KNbO3 (space group R-3, rhombohedral)
functional: DFT-PBE
volume: 15.9 Å³ per atom
lab value: KNbO3 (P4mm): volume 12.98 Å³/atom (diffraction)

tetragonal TiH2
functional: vdW-DF2
volume: 7.6 Å³ per atom
lab value: volume 7.25 Å³/atom (diffraction)

ordered Mg0.5Zn0.5SiO3 (space group C2/c, monoclinic)
functional: rigid-ion Morse (force field)
volume: 11.1 Å³ per atom

AlB4N3As2 (space group Cm, monoclinic), pressurized to 1 GPa
functional: r²SCAN+D3(BJ)
volume: 12.9 Å³ per atom

hcp Hf (space group P63/mmc, hexagonal)
functional: MACE-MPA-0 (machine-learned potential)
volume: 22.4 Å³ per atom
lab value: volume 22.35 Å³/atom (diffraction)

InAlSb2 (space group R3m), at 8 GPa
functional: DFT-PBEsol
volume: 28.0 Å³ per atom

PtCd3Se3Te (space group P4/mmm)
functional: DFT-PBEsol
volume: 21.9 Å³ per atom

MnPS4 (space group C2/m, monoclinic)
functional: rVV10
volume: 20.9 Å³ per atom

Ni3Zn3Ge2 (space group Pmm2, orthorhombic)
functional: vdW-DF-C09
volume: 12.8 Å³ per atom

SnZnO2 (space group R3m, rhombohedral)
functional: DFT-PBE
volume: 15.8 Å³ per atom

Hf2NbN3 (space group P-3m1, trigonal)
functional: DFT-PBEsol
volume: 11.1 Å³ per atom

ordered Mg0.75Zn0.25O (space group Cmmm, orthorhombic)
functional: DFT (LDA)
volume: 9.2 Å³ per atom

Sc3V3Tl2C2 (space group P-4m2, tetragonal), biaxial ε_∥ = -1%, (110) plane
functional: DFT-PBE
volume: 16.0 Å³ per atom

ErHf (space group P-6m2, hexagonal)
functional: DFT-PBEsol
volume: 24.1 Å³ per atom

ZrSi3O8 (space group P3m1)
functional: SevenNet-l3i5 (machine-learned potential)
volume: 20.3 Å³ per atom

ScIn2AlO6 (space group R3), +2% uniaxial strain along [1-100]
functional: DFT-PBEsol
volume: 11.3 Å³ per atom